* CdInSbTe (Pmm2, no. 25): HSEsol theoretical minimum direct energy gap 0.58 eV, theoretical band gap including spin-orbit coupling 0.42 eV, D_calc 5.79 g/cm³, energy relative to competing phases 61 meV atom⁻¹
* ZnSiAsP (I2_12_12_1, no. 24): HSE06 hybrid DFT theoretical minimum direct energy gap 1.84 eV
* AlSb: r2SCAN meta-GGA theoretical minimum direct energy gap 2.01 eV [measured: smallest direct gap 2.3 eV (zincblende, 295 K, critical point E0, electroreflectance)]
* Cu2ZnSiSe2S2 (C2, no. 5): r2SCAN meta-GGA theoretical minimum direct energy gap 1.24 eV
* MnSc2O4 (Fd-3m, no. 227): HSE06 hybrid DFT theoretical minimum direct energy gap 4.39 eV
* skutterudite Sn3Ir2Te3 (R-3, no. 148): HSE06 hybrid DFT theoretical minimum direct energy gap 1.09 eV
* LiInSiO4 (Pnma): HSE06 hybrid DFT theoretical minimum direct energy gap 5.10 eV
* Ba5Bi3O (Fmmm, no. 69): HSE06 hybrid DFT theoretical minimum direct energy gap 0.69 eV, theoretical band gap including spin-orbit coupling 0.24 eV
* TiSnO4 (Cmm2): HSE06 hybrid DFT theoretical minimum direct energy gap 3.61 eV
* Cu2Mg3(AsO4)4 (P1, no. 1): r2SCAN+U theoretical minimum direct energy gap 0.89 eV
* CaCdO2 (P4/mmm, no. 123): r2SCAN0 theoretical minimum direct energy gap 4.02 eV, D_calc 5.83 g/cm³, energy relative to competing phases 1 meV atom⁻¹ [measured: Cd0.5Ca0.5O (alloy, Fm-3m): optical gap 2.83 eV]
* NaAlTe2 (I-42d): HSE06 hybrid DFT theoretical minimum direct energy gap 3.09 eV
* ZnSc2S4 (Fd-3m, no. 227): HSE06 hybrid DFT theoretical minimum direct energy gap 1.54 eV [measured: band gap 2.07 eV (powder, diffuse reflectance)]
* inverse spinel MgIn2O4 (Imma, no. 74): HSE06 hybrid DFT theoretical minimum direct energy gap 3.01 eV, theoretical band gap including spin-orbit coupling 3.01 eV
* TlBiSe2 (R-3m, no. 166): HSE06 hybrid DFT theoretical minimum direct energy gap 0.60 eV
* GaTa3O9 (Pmma): HSE06 hybrid DFT theoretical minimum direct energy gap 4.37 eV, theoretical band gap including spin-orbit coupling 4.29 eV
* SnSb4O12 (Pbcn, no. 60): r2SCAN meta-GGA theoretical minimum direct energy gap 2.11 eV
* Lu2Mo3O12 (Pbcn): HSE06 hybrid DFT theoretical minimum direct energy gap 5.55 eV, theoretical band gap including spin-orbit coupling 5.48 eV
* LiRuO2 (C2/m, no. 12): r2SCAN meta-GGA theoretical minimum direct energy gap 0.82 eV
* WTeSe (P-3m1): HSE06 hybrid DFT theoretical minimum direct energy gap 1.77 eV
* MgZnSnO4 (Imma, no. 74): r2SCANh theoretical minimum direct energy gap 3.78 eV, theoretical band gap including spin-orbit coupling 3.78 eV, D_calc 5.69 g/cm³, energy relative to competing phases -9 meV atom⁻¹
* K2ZnSe2 (Ibam, no. 72): HSE06 hybrid DFT theoretical minimum direct energy gap 3.30 eV [measured: band gap 3.4 eV (powder, diffuse reflectance)]
* MgCd2O3 (Cmc21): HSEsol theoretical minimum direct energy gap 2.20 eV, D_calc 5.79 g/cm³, energy relative to competing phases 73 meV atom⁻¹
* ordered In0.75Ga0.25Sb (P-43m, no. 215): HSE06 hybrid DFT theoretical minimum direct energy gap 0.40 eV
* CaSeO3 (R-3, no. 148): HSE06 hybrid DFT theoretical minimum direct energy gap 5.92 eV, theoretical band gap including spin-orbit coupling 5.89 eV
* Cs2Cd2S3 (C2/m, no. 12): HSE06 hybrid DFT theoretical minimum direct energy gap 2.42 eV, D_calc 4.32 g/cm³, energy relative to competing phases 27 meV atom⁻¹
* K2AgIrCl6 (P-3m1, no. 164): HSE06 hybrid DFT theoretical minimum direct energy gap 3.38 eV, theoretical band gap including spin-orbit coupling 3.22 eV
* NdMoO4 (C2/c): HSE06 hybrid DFT (remark: 4f levels left out) theoretical minimum direct energy gap 1.33 eV
* chalcopyrite CdSiP2: HSE06+D3 theoretical minimum direct energy gap 1.92 eV, theoretical band gap including spin-orbit coupling 1.92 eV, D_calc 4.11 g/cm³, energy relative to competing phases -58 meV atom⁻¹ [measured: smallest direct gap 2.65 eV (chalcopyrite, 293 K, thermoreflectance), band gap 2.1 eV (chalcopyrite, 300 K), density 4 g/cm³ (chalcopyrite)]
* BaSr2AlO4F (I4/mcm): HSE06 hybrid DFT theoretical minimum direct energy gap 6.21 eV
* BiSb3Te6 (R3m, no. 160): r2SCAN+rVV10 theoretical minimum direct energy gap 0.39 eV [measured: BiSb3Te6 (alloy, R-3m): band gap 0.17 eV (FTIR absorption edge)]
* Pb3SnTe4 (P4/mmm, no. 123): HSE06 hybrid DFT theoretical minimum direct energy gap 0.65 eV